## SrCaIn2Sn8 (space group C2/m)
HSE results
volume: 28.8 Å3/atom

## MgSiSe3 (space group R-3, no. 148)
SevenNet-0 (machine-learned potential) results
volume: 21.8 Å3/atom

## Cd2Be4S5Se (space group R3m, no. 160)
PBE0 results
volume: 18.1 Å3/atom

## Sc3CoNiPt (space group I4/mmm)
GGA-PBEsol results
volume: 15.8 Å3/atom

## In4Ga2P3Sb3 (space group Pmm2, no. 25)
HSE results
volume: 28.1 Å3/atom

## Ga3AlN2P2 (space group Cm, no. 8), -0.75% [010] uniaxial strain
PET-OMat-S+D3(BJ) (machine-learned potential) results
volume: 15.2 Å3/atom

## ScSi2 (space group P6/mmm, no. 191)
r²SCAN results
volume: 16.9 Å3/atom
experiment: volume = 14.97 Å³/atom (diffraction)

## Mg2HgZnTe2S2 (space group Fmm2)
r²SCAN results
volume: 27.4 Å3/atom

## Li2NaInCl6 (space group R3, no. 146)
r²SCAN results
volume: 22.1 Å3/atom

## Mo2RuNi (space group I4/mmm, no. 139)
GGA-PBEsol results
volume: 13.5 Å3/atom

## Cd4SbAsBr2 (space group I-4, no. 82)
r²SCAN results
volume: 33.1 Å3/atom

## AgPS (space group Pnma, no. 62)
SevenNet-0 (machine-learned potential) results
volume: 21.9 Å3/atom

## Sc2RuIn (space group P4/mmm, no. 123), under an applied pressure of 1.5 GPa
MS2 results
volume: 18.9 Å3/atom
experiment: Sc2RuIn (P4/mmm) at ambient pressure: volume = 19.23 Å³/atom (293 K, diffraction)

## Ni3IrCo4 (space group C222, no. 21)
GGA-PBEsol results
remark: doubtful: it relaxed to a cell whose proportions differ from the given one's by over 8%
volume: 10.9 Å3/atom

## Ca2NH (space group P-3m1, no. 164)
SCAN+rVV10 results
volume: 16.0 Å3/atom
experiment: Ca2NH (Fd-3m): volume = 16.28 Å³/atom (293 K, diffraction)

## Ca2ZrTiN4 (space group P2/m, no. 10), under an applied pressure of 4 GPa
GGA-PBEsol results
volume: 11.9 Å3/atom